Calculated properties

r2SCAN predicts that BeCdGeO4 (I-4) has an average volume per atom of 12.0 A^3/atom. HSE06 predicts that the Ba-Mg-Pt-In compound BaMgPt₂In (I-4m2) has an average volume per atom of 23.5 A^3/atom. r2SCAN predicts that BeCdHg2Te4 (I-4) has an average volume per atom of 31.6 A^3/atom. r2SCAN gives the scandium cadmium aluminum oxide ScCdAlO₄ (R3m) an average volume per atom of 11.8 A^3/atom. r2SCAN predicts that Fe₄SbAs (Imma) (remark: doubtful) has an average volume per atom of 15.3 A^3/atom. r2SCAN predicts that AlCuZn2 (P63/mmc) has an average volume per atom of 14.4 A^3/atom. r2SCAN predicts that the Nb-Pd compound Nb₅Pd (Cmmm) (-1% equibiaxial strain in (010)) has an average volume per atom of 17.3 A^3/atom. r2SCAN gives PdAuNiSn2 (P3m1) an average volume per atom of 18.3 A^3/atom. r2SCAN predicts that the Co-Pd compound CoPd₇ (Fm-3m) has an average volume per atom of 14.6 A^3/atom. PBEsol predicts that the barium calcium tin telluride Ba₂CaSnTe₄ (P2/m) has an average volume per atom of 36.4 A^3/atom. r2SCAN predicts that SiTe₂ (I-42d) has an average volume per atom of 34.6 A^3/atom. LDA gives MgHg3SeTe3 (R3m) (+1.6% biaxial strain in the (0001) plane) an average volume per atom of 32.6 A^3/atom. r²SCAN+D3(BJ)+SOC gives Hf3Sn (Pm-3n) an average volume per atom of 21.2 A^3/atom. MS-B86bl predicts that WNbGeSi₃ (P4/mmm) has an average volume per atom of 14.3 A^3/atom. r2SCAN predicts that V2O5 (P-1) (at 12 GPa) has an average volume per atom of 11.1 A^3/atom. Experiment gives V2O5 (Pmmn) at ambient pressure a volume of 12.91 Å³/atom (diffraction). SevenNet-l3i5 (machine-learned potential) gives Na5HBr3F (Cm) an average volume per atom of 22.7 A^3/atom. r2SCAN gives the scandium gallium aluminum nitride Sc₂GaAlN₄ (P2/m) (uniaxial strain ε = +1% along [100]) an average volume per atom of 10.2 A^3/atom. PET-MAD-S 1.6 (machine-learned potential) predicts that wurtzite ZnS has an average volume per atom of 19.6 A^3/atom. Measurements on it find a volume of 19.81 Å³/atom (diffraction). PBEsol predicts that the Fe-Pd-Cu-Pt compound Fe₂Pd₄CuPt (Cmmm) (under 16 GPa) has an average volume per atom of 12.8 A^3/atom. vdW-DF3-opt1 gives InGaSTe (Pm) an average volume per atom of 26.0 A^3/atom. N12 gives SiN2 (Pa-3) an average volume per atom of 7.1 A^3/atom. PBEsol+SOC gives the barium strontium silver phosphide BaSrAg₂P₂ (P-3m1) an average volume per atom of 23.7 A^3/atom. PBEsol+U predicts that Si₃GeO₈ (Pmmm) has an average volume per atom of 8.2 A^3/atom. PET-OMAD-S (machine-learned potential) gives the Zr-Ru-Cu compound Zr₄RuCu (Cmmm) (-1% equibiaxial strain in (100)) an average volume per atom of 18.4 A^3/atom. PBEsol predicts that the Al-Nb-W compound AlNb₂W₃ (P2/m) has an average volume per atom of 16.1 A^3/atom. HISS predicts that the cadmium mercury sulfide CdHgS₂ (R3m) (under 1.5 GPa) has an average volume per atom of 24.7 A^3/atom. HSE06 gives the Hf-Pt-Pd-Cu compound HfPtPdCu (I-4m2) (+2.4% equibiaxial strain in (001)) an average volume per atom of 15.8 A^3/atom. r2SCAN gives the gallium niobium oxide GaNbO₄ (I-4) (uniaxial strain ε = -1% along [110]) an average volume per atom of 24.9 A^3/atom. When unstrained GaNbO4 (C2) is measured, the volume is 12.59 Å³/atom (diffraction). optPBE-vdW gives the potassium fluoride KF₂ (R-3m) an average volume per atom of 21.3 A^3/atom. PBEsol0+SOC gives CaAsH (P2₁/m) an average volume per atom of 18.5 A^3/atom. PBEsol gives Au2InSnSb2 (R3m) an average volume per atom of 24.9 A^3/atom. OFR2 predicts that Y4As3Sb (Cmmm) has an average volume per atom of 25.2 A^3/atom.